Calculated properties

Within PET-OMat-S (machine-learned potential), TaNbC (space group P-3m1) (-1.5% biaxial strain in the (11-20) plane) (remark: without LO-TO splitting) is found to have a top zone-centre optical mode of 646 cm-1. Within MACE-MPA-0 (machine-learned potential), sodium antimonate (space group Pm$\bar{3}$m, No. 221) (remark: without LO-TO splitting) is found to have a top zone-centre optical mode of 716 cm-1. ordered Si$_{0.5}$Sn$_{0.5}$ (space group Pmma, No. 51) was studied in DFT-PBEsol (remark: without LO-TO splitting), where its top zone-centre optical mode equals 411 cm-1. Within DFT-PBEsol, ZB indium phosphide (-1.5% strain applied along the [110] axis) (remark: without LO-TO splitting) is found to have a top zone-centre optical mode of 299 cm-1. Measurements on unstrained InP (zinc blende (B3), F-43m) find a highest zone-centre phonon of 306.9 cm⁻¹ (confocal micro-Raman).